Calculated properties

r2SCAN-L gives Ti$_2$SiN (space group No. 166) a volume per atom of 12.6 A^3/atom.

MACE-MPA-0 (machine-learned potential) gives tantalum rhodium silicide (Ta$_4$RhSi) (space group No. 97) a K$_0$ of 259 GPa.

QSGW predicts that SeO$_2$ (space group No. 4) has a calculated electronic band gap of 5.73 eV.

MACE-MPA-0 (machine-learned potential) predicts that intermetallic VCr$_7$ (space group No. 139) (at 6 GPa) has a volume per atom of 11.7 A^3/atom.

LDA+U gives LiLa2FeO6 (space group R-3) (-1.5% uniaxial strain along [0001]) (remark: not the ground state) an electron effective mass m* of 1.38 m0.

HSE06 hybrid DFT predicts that cobalt palladium silicide (CoPdSi$_2$) (space group No. 99) has a volume per atom of 12.4 A^3/atom.

vdW-DF-C09 gives zirconium tungsten carbide (Zr$_4$WC$_4$) (space group No. 87) a volume per atom of 13.4 A^3/atom.

r2SCAN-L gives intermetallic CoAu$_3$Ni$_3$ (space group No. 44) a density of states within about 0.2 eV of the Fermi energy of 1.035 states/eV per atom, a spin polarization near E$_F$ of -59.53 % and a maximum local spin moment of 1.825 μ_B.

r2SCAN meta-GGA predicts that LiNbO3-type TiMgO$_3$ ((0001) plane strained biaxially by -2%) has a volume per atom of 9.9 A^3/atom. When unstrained TiMgO3 (R-3) is measured, the volume is 10.25 Å³/atom (diffraction).

BEEF-vdW gives ScNiGa (space group P-62m) a ΔH$_f$ of -0.65 eV/atom.

HSE06 hybrid DFT gives Ag$_2$ZnC$_2$O$_6$ (space group No. 147) a calculated direct gap E$_g$,dir of 4.303 eV.

TM predicts that Ti$_3$GeO (space group No. 221) (using the Ti$_3$PbO cell parameters) has a density of states within about 0.2 eV of the Fermi energy of 1.032 states/eV per atom, a spin polarization near E$_F$ of -7.15 % and a maximum local spin moment of 0.645 μ_B.